Calculated properties

compound, symmetry, case, observed, theory, remark, result
Pd3As2S6, #164, -, -, HSE06 hybrid DFT, -, calculated band-gap energy 0.86 eV
Sc2MgS4, #65, -, "Sc2MgS4 (Fd-3m): band gap 3.0 eV (powder, 300 K, optical)", r2SCAN meta-GGA, -, calculated band-gap energy 0.35 eV
V8Al2YNaK2Si14O46, #1, -, -, r²SCAN+U+rVV10, -, calculated band-gap energy 0.64 eV
Ni3Nb2P4, #11, -, -, r²SCAN+rVV10, -, heat of formation -0.76 eV per atom
AlMn4Ti3, #229, -, -, DFT (PBEsol), -, magnetic moment per atom 0.51 Bohr magnetons per atom
Bi5In2Ni3, #139, -, -, r²SCAN+rVV10, -, magnetic moment per atom 0.00 Bohr magnetons per atom
Pd3Te, #82, -, -, r2SCAN meta-GGA, -, heat of formation -0.24 eV per atom
VLi2N2, #137, -, -, r2SCAN meta-GGA, -, mass per unit volume 3.21 g/cm3; E_compound − E_competing phases 189 meV/atom; atomisation energy per atom 4.36 eV per atom; Fermi-level density of states 0.20 per eV per atom
RuO4, #218, NM calculation, RuO4 (phase not stated): formation enthalpy -239.3 kJ/mol, r²SCAN+rVV10, -, heat of formation -0.69 eV per atom
Fe2Ta3Si, #5, -, -, r2SCAN meta-GGA, -, heat of formation -0.33 eV per atom
CaB2TeO6, P1, -, -, r2SCAN meta-GGA, -, mass per unit volume 3.74 g/cm3; E_compound − E_competing phases 76 meV/atom; atomisation energy per atom 5.69 eV per atom
PbPdNd2, #11, -, -, r2SCAN meta-GGA, -, heat of formation -0.79 eV per atom
HB3O5, P21, (201) surface, -, r2SCAN meta-GGA, -, surface energy γ 0.48 J m-2
chalcopyrite ZnGeAs2, I-42d, -, formation enthalpy -73.2 kJ/mol, r²SCAN+rVV10, -, heat of formation -0.22 eV per atom
RuNi2Na3O6, #70, -, -, r²SCAN+U, -, largest atom-resolved magnetic moment 1.66 μB; spontaneous magnetization 0.00 T; ferromagnetic stabilization energy relative to the lowest competing magnetic order -48 meV per magnetic atom
Ga2FeN3, #36, -, -, a test of r²SCAN's magnetic order (no splitting calculated), not an altermagnet, mean altermagnetic spin-splitting energy calculated with the HSE06 hybrid functional 0.000 eV
Sc4O, Cmce, (010) surface, -, r2SCAN meta-GGA, -, surface energy γ 1.31 J m-2
Fe2Mn5O8, #1, -, -, r²SCAN+U, -, heat of formation -1.83 eV per atom
SnC, P21/m, -, -, r²SCAN+rVV10, -, largest atom-resolved magnetic moment 0.10 μB; spontaneous magnetization 0.01 T; unsigned degree of spin polarisation at EF 7 %
Pd5CoSi2, #2, (010) surface plane, -, r2SCAN meta-GGA, -, surface energy γ 1.58 J m-2
MoRuIn2Se6, #1, -, -, r²SCAN+rVV10, -, calculated band-gap energy 0.48 eV
SbBSeS3, #1, -, -, r²SCAN+rVV10, -, cell volume per atom 23.2 Å³/atom
Y2Sb6Si2B9N9Te6, #143, -, -, r²SCAN+D4, -, mass per unit volume 4.29 g/cm3; E_compound − E_competing phases 35 meV/atom
NaSrOsTcO6, R3, -, -, r2SCAN meta-GGA, -, mass per unit volume 7.00 g/cm3; E_compound − E_competing phases 8 meV/atom; atomisation energy per atom 5.36 eV per atom